DFT results

At the r2SCAN meta-GGA level, ordered Ge0.75Si0.25 in C2/m, #12 (+1.6% (100) biaxial strain) shows a volume per atom of 22.7 Å³/atom. According to DFT-LDA, VS2 in P-3m1 has a volume per atom of 15.4 Å³/atom. At the GGA-PBEsol level, C3 Ge2 Si5 in Cm, #8 (uniaxial strain ∥ [001]: +2.4%) shows a volume per atom of 13.9 Å³/atom. According to r2SCAN meta-GGA, AlN (aluminum nitride) in F-43m, #216 (uniaxial strain ∥ [001]: +1%) has a volume per atom of 10.5 Å³/atom. As measured, unstrained AlN (P63mc) has a volume of 10.43 Å³/atom (diffraction).